Calculated properties

- Rb₄SeTe (#166), -3.6% (112̄0) biaxial strain: hybrid DFT (HSE06) calculated smallest direct gap 2.720 eV, energy relative to the unstrained cell 9.141 meV/atom, mean in-plane stress, positive in tension -0.879 GPa
- CsAuF₆ (#148): PET-MAD-S 1.6 (machine-learned potential) volume 17.8 Å³ per atom
- CrNbWN3 (P3m1): DFT (r2SCAN) (remark: not the ground state; doubtful) density 10.51 g/cm³, mean distance to the nearest neighbour 2.122 Å, lattice constant a 2.859 Å, lattice constant c 8.277 Å, mean distance from the Nb site to its 6 nearest neighbours 2.221 Å
- β-MoB (Cmcm): revTPSS density of states within about 0.2 eV of the Fermi level 0.446 states/eV per atom, mean Fermi velocity 5.888 10⁵ m/s
- Co₃GeAl₂ (#123): hybrid DFT (HSE06) formation energy -0.33 eV per atom
- Sn3PbCl8 (Cm): SevenNet-l3i5 (machine-learned potential) highest zone-centre vibration of the computed cell 212.6 cm⁻¹, energy of mixing from PbCl2 and SnCl2 in the P21/m structure 0.872 meV/atom
- W₂HfSi₂C₅ (#156): SevenNet-l3i5 (machine-learned potential) (remark: without LO-TO splitting) highest zone-center phonon frequency 829 cm⁻¹
- Hg₂Mg₃S₄Se (#160): DFT-PBEsol shear modulus (Hill average) 15.89 GPa, Young's modulus (Hill average) 43.54 GPa, elastic constant C11 79.24 GPa, elastic constant C12 48.47 GPa, elastic constant C13 41.27 GPa
- Ta₂MoPt (#225): DFT (LDA) density of states within about 0.2 eV of the Fermi level 1.037 states/eV per atom, mean Fermi velocity 3.887 10⁵ m/s
- Ca₂Au (#64): PET-MAD-S 1.6 (machine-learned potential) (remark: doubtful: it relaxed to a cell whose proportions differ from the given one's by over 8%; without LO-TO splitting) highest zone-center phonon frequency 172 cm⁻¹
- LaPdIn₂ (#63): hybrid DFT (HSE06) formation energy -0.84 eV per atom
- Ti₂VAlC₂ (#186): PET-OMat-S (machine-learned potential) (remark: without LO-TO splitting) highest zone-center phonon frequency 664 cm⁻¹
- wurtzite BP, uniaxial ε_[0001] = -3.6%, ε⊥ = 0: DFT-PBEsol (remark: without LO-TO splitting) highest zone-center phonon frequency 851 cm⁻¹ [measured: unstrained BP (zinc blende, F-43m): highest zone-centre phonon 794 cm⁻¹ (300 K, Raman scattering)]
- delafossite PdCoO₂: DFT (r2SCAN) density of states within about 0.2 eV of the Fermi level 0.127 states/eV per atom, Drude plasma energy (mean over directions) 3.777 eV, Drude plasma energy (in the basal plane) 4.622 eV, resistivity times mean free path, ρλ (mean over directions) 23.24 10⁻¹⁶ Ω m², resistivity times mean free path, ρλ (in the basal plane) 15.52 10⁻¹⁶ Ω m² [measured: plasma energy 0.285 eV (along c, at room temperature, from a fit to reflectance spectra, on a single crystal), plasma energy 4.09 eV (single crystal, in the basal plane, Drude fit to the optical conductivity)]
- NaLiGa2Te4 (I-4): PET-OMAD-S+D3(BJ) (machine-learned potential) elastic constant C11 44.48 GPa, elastic constant C12 25.96 GPa, elastic constant C13 26.27 GPa, elastic constant C33 23.89 GPa, elastic constant C44 -1.28 GPa
- CaAg₃Ga₂ (#65), +2% biaxial strain in (001), no Poisson relaxation: DFT-PBEsol lowest optical phonon at the zone centre (negative if imaginary) 49.34 cm⁻¹
- K2NiF4-type Ca₂SiO₄, [001]–[100] shear strain: +3%: DFT (r2SCAN) energy relative to the unstrained cell 3.305 meV/atom, shear stress 3.334 GPa
- SiBr₂Cl (#12), 0.5 GPa: rVV10 volume 30.1 Å³ per atom
- NaCd₂InBr₆ (#146): MACE-MPA-0 (machine-learned potential) volume 32.3 Å³ per atom
- B11 TiAu (P4/nmm): rev-vdW-DF2 volume 16.8 Å³ per atom [measured: TiAu (Pm-3m): volume 17.23 Å³/atom (diffraction)]
- SiSSe (#14): HSE06+D3(BJ) volume 23.7 Å³ per atom
- Sn5Si2C (Cmm2): DFT-PBEsol volume 25.1 Å³ per atom
- IrTaO₄ (#109): TASK calculated smallest direct gap 1.621 eV
- TiSe (#221): PET-OMat-S (machine-learned potential) volume 16.5 Å³ per atom [measured: TiSe (P63/mmc): volume 17.06 Å³/atom (diffraction)]